Computed values

MEAM (force field) gives the Cr-Ni compound CrNi3 in Pmmm, #47 (+1.5% biaxial strain in the (001) plane) a V/N of 11.4 A^3/atom.

r²SCAN predicts that Pd3Fe7 in C2/m (no spin) has a V/N of 11.5 A^3/atom.

TM gives the Sc-Zr-Ni-Al compound ScZrNi4Al2 in P-6m2, #187 a V/N of 14.3 A^3/atom.

r2SCAN+D3(BJ)-ATM predicts that C2 N2 S2 Se1 in Pnma, #62 (+1.2% biaxial strain in the (001) plane) has a V/N of 19.6 A^3/atom. Experiment gives unstrained C2 N2 S2 Se1 (Pnma) a volume of 20.39 Å³/atom (diffraction).

HSE06+D3(BJ) predicts that C8H8I4 in P21/c, #14 (+3% uniaxial strain along [010]) has a V/N of 15.1 A^3/atom.

r²SCAN gives Na2 O4 P1 Tl1 in I-42m, #121 a V/N of 14.4 A^3/atom.

r2SCAN-L predicts that Li3AgCl4 (lithium silver chloride) in R3m, #160 has a V/N of 21.3 A^3/atom.

r²SCAN gives the U-Al compound UAl3 in Pm-3m, #221 (+2.25% uniaxial strain along [001]) (remark: not the ground state) a V/N of 20.0 A^3/atom. Experimentally, unstrained UAl3 (Pm-3m) has a volume of 19.23 Å³/atom (diffraction).

PET-OMat-S (machine-learned potential) predicts that Na2MoF6 in P-31m (+0.75% biaxial strain in the (10-10) plane) has a V/N of 14.3 A^3/atom.

r2SCAN+rVV10 gives C1 O2 in Cmce, #64 (at 2 GPa) a V/N of 12.0 A^3/atom. In the lab, C1 O2 (Pa-3) at ambient pressure shows a volume of 14.82 Å³/atom (150 K, diffraction).

MACE-MPA-0+D3(BJ) (machine-learned potential) predicts that C4H12F4O2Se2Sn2 in P-1, #2 (at 8 GPa) has a V/N of 9.7 A^3/atom.

LAK gives HfRhAgSn in F-43m a V/N of 18.7 A^3/atom.